Q: What does PBE give for Cs2ZnBr4 (Pnma) (+1% [010] uniaxial strain)?
A: The average electron effective mass is 0.39 m_0.

Q: What does MACE-MPA-0 (machine-learned potential) give for Li7Mg (P-6m2)?
A: The c44 is 7.22 GPa.

Task: estimate the PBE result for TlCl (Fm-3m) (remark: without LO-TO splitting).
Answer: highest-frequency Γ mode without LO–TO splitting 60 1/cm
Measurements on TlCl (Pm-3m) find a zone-centre TO phonon of 63 cm⁻¹ (infrared reflectivity oscillator fit).

Q: What does PBE give for SnO (Fm-3m)?
A: The V/N is 16.8 Å3/atom.
When SnO (P4/nmm) is measured, the volume is 17.48 Å³/atom (diffraction).

Task: estimate the r²SCAN result for Pb2Ti2P3Cl3 (P-6m2) (external pressure of 1.5 GPa).
Answer: V/N 20.4 Å3/atom

Q: What does PBE give for cubic perovskite PbHfO3 (external pressure of 6 GPa)?
A: The average electron effective mass is 0.27 m_0.

Task: estimate the SevenNet-l3i5 (machine-learned potential) result for K2NaCl3 (P-3m1) (biaxially strained by +2.4% in the (0001) plane, cell otherwise fixed).
Answer: energy relative to the unstrained structure 3.874 meV/atom and average in-plane normal stress (+ tensile, − compressive) 0.841 GPa

Task: estimate the PBEsol result for LiLaV2O7 (I-4m2) (+3% [110] uniaxial strain).
Answer: energy relative to the unstrained structure 6.291 meV/atom and axial stress under uniaxial loading (tensile positive) 5.784 GPa